DFT results

r²SCAN gives Na2MoO4 [Fd-3m] (-1% biaxial strain in the (001) plane) (remark: without LO-TO splitting) a highest-frequency Γ mode without LO–TO splitting of 914 1/cm. Experimentally, unstrained Na2MoO4 (cubic spinel, Fd-3m) has a highest zone-centre phonon of 888 cm⁻¹ (powder, 300 K, Raman spectroscopy). EAM (force field) predicts that CuAl$_{5}$ [P-3m1, no. 164] (remark: without LO-TO splitting) has a highest-frequency Γ mode without LO–TO splitting of 283 1/cm. GGA-PBEsol predicts that Zr2CN [R-3m] (remark: without LO-TO splitting) has a highest-frequency Γ mode without LO–TO splitting of 632 1/cm. GFN1-xTB (tight binding) predicts that InAlP$_{2}$ [P-4m2, no. 115] (remark: without LO-TO splitting) has a highest-frequency Γ mode without LO–TO splitting of 368 1/cm. DFT-LDA predicts that SnMoS$_{4}$ [P-6m2, no. 187] (biaxial ε$_{∥}$ = -0.75%, (0001) plane) (remark: without LO-TO splitting) has a highest-frequency Γ mode without LO–TO splitting of 438 1/cm. GGA-PBEsol predicts that KNaTa$_{2}$Se$_{6}$ [P4/mmm, no. 123] (remark: without LO-TO splitting) has a highest-frequency Γ mode without LO–TO splitting of 259 1/cm. PET-OMat-S (machine-learned potential) predicts that FeNiSi$_{4}$ [P4/mmm, no. 123] (remark: without LO-TO splitting) has a highest-frequency Γ mode without LO–TO splitting of 372 1/cm. PET-OMat-S (machine-learned potential) gives TaMo$_{5}$N$_{6}$ [P-6m2, no. 187] (remark: without LO-TO splitting) a highest-frequency Γ mode without LO–TO splitting of 579 1/cm. GGA-PBEsol predicts that Y3ScIn4Ga4N12 [P3m1] (on the lattice of Y3ScIn4Al4N12) (remark: without LO-TO splitting) has a highest-frequency Γ mode without LO–TO splitting of 629 1/cm. MACE-MPA-0 (machine-learned potential) predicts that magnesite (MgCO$_{3}$) [R-3c, no. 167] (P = 5 GPa) (remark: without LO-TO splitting) has a highest-frequency Γ mode without LO–TO splitting of 1430 1/cm. In experiments on MgCO3 (R-3c) at ambient pressure, the highest zone-centre phonon is 1446 cm⁻¹ (single crystal, Raman). PET-MAD-S 1.6 (machine-learned potential) predicts that AlB2-type YB$_{2}$ (biaxial ε$_{∥}$ = -2%, (0001) plane) (remark: without LO-TO splitting) has a highest-frequency Γ mode without LO–TO splitting of 618 1/cm. GGA-PBEsol predicts that Zn$_{2}$SSe [R3m, no. 160] (+1.6% strain along [0001], no Poisson relaxation) (remark: without LO-TO splitting) has a highest-frequency Γ mode without LO–TO splitting of 290 1/cm. GGA-PBE predicts that HgTe [F-43m] (remark: without LO-TO splitting) has a highest-frequency Γ mode without LO–TO splitting of 97 1/cm. As measured, HgTe (zinc blende, F-43m) has a highest zone-centre phonon of 116 cm⁻¹ (film, 1.5 K, resonant Raman scattering). GGA-PBEsol gives MgZnO2 [R3m] (-2.25% biaxial strain in the (10-10) plane) (remark: without LO-TO splitting) a highest-frequency Γ mode without LO–TO splitting of 560 1/cm. PBE+D3(BJ) gives Bi$_{2}$O$_{2}$Se [I4/mmm, no. 139] (-2.4% strain along [001], no Poisson relaxation) (remark: without LO-TO splitting) a highest-frequency Γ mode without LO–TO splitting of 440 1/cm. PET-OMAD-S+D3(BJ) (machine-learned potential) gives Si$_{2}$GeN$_{4}$ [P2$_{1}$/m, no. 11] (uniaxially strained by +2% along [010]) (remark: without LO-TO splitting) a highest-frequency Γ mode without LO–TO splitting of 1001 1/cm.